Simulation summary

[DFT-PBEsol] orthorhombic ordered Sn0.1Ge0.9 (Imm2), ε_[100] = +2.25%, uniaxial: density of states within about 0.2 eV of the Fermi energy = 0.034 states/eV per atom, energy relative to the unstrained structure = 3.684 meV atom⁻¹, longitudinal stress in uniaxial tension (+) or compression (−) = 2.215 GPa
[PBE+U] hexagonal FeInO7Zn4 (P63/mmc): total magnetic moment per atom = 0.38 Bohr magnetons per atom
[MACE-MPA-0 (machine-learned potential)] La2Au4AgIn (R-3m) (remark: doubtful: it relaxed to a cell whose proportions differ from the given one's by over 8%): cell volume per atom = 23.7 A^3/atom
[PET-OMat-S (machine-learned potential)] tetragonal Fe2LiO4Sc (P4/mmm) (remark: without LO-TO splitting): highest optical phonon frequency at Γ = 646 cm⁻¹
[DFT-PBEsol] tetragonal C2TaV (P4/mmm): formation enthalpy = -0.54 eV/atom
[DFT-PBEsol] Ga2InBN4 (Pm): electron effective mass = 0.19 m₀
[DFT-PBEsol] trigonal Ge2SeSnTe2 (P3m1): formation enthalpy = -0.20 eV/atom
[DFT-PBEsol] rhombohedral ordered Zr0.5Hf0.5N (R-3m): theoretical density = 10.67 g/cm3, nearest-neighbor distance averaged over all atoms = 2.248 angstrom, cell length a = 3.195 angstrom, lattice constant c = 15.73 angstrom, Hf-site bond length averaged over the 6 nearest neighbours = 2.233 angstrom
[PET-OMAD-S (machine-learned potential)] gamma-MoC (P-6m2) (remark: without LO-TO splitting): highest optical phonon frequency at Γ = 589 cm⁻¹
[DFT-PBE] orthorhombic Fe5Ga3Sn2 (Cmcm): cell length a = 4.234 angstrom, lattice constant b = 12.26 angstrom, lattice constant c = 11.67 angstrom
[PBEsol+D3(BJ)] orthorhombic I4Sb (Imma) (remark: doubtful: it includes the strain energy of another functional's geometry): formation enthalpy = -0.60 eV/atom
[revPBE] orthorhombic ordered HgS0.5Se0.5 (Pmn21) (remark: doubtful: it includes the strain energy of another functional's geometry): ΔE vs. Cm order = -0.558 meV atom⁻¹
[HSE06@PBE] cubic perovskite BaO3Zr, +4.5% biaxial strain in (001), no Poisson relaxation: theoretical lowest direct band-gap energy E_dir = 4.944 eV [experiment: unstrained BaO3Zr (cubic perovskite, Pm-3m): smallest direct gap = 4.89 eV (UV-visible transmittance)]
[DFT-PBE] PbNdZnTaO6 (F-43m), at 5 GPa: largest local spin magnetic moment μ_spin = 2.974 Bohr magnetons
[rVV10] trigonal AlN3Sc2 (P-3m1), ε_[11-20] = -1%, uniaxial: cell volume per atom = 10.6 A^3/atom
[MACE-MPA-0 (machine-learned potential)] In6PAs5 (Cm), -1.5% biaxial strain in the (100) plane: energy relative to the unstrained structure = 2.395 meV atom⁻¹, mean in-plane stress σ∥ (positive = tensile) = -0.887 GPa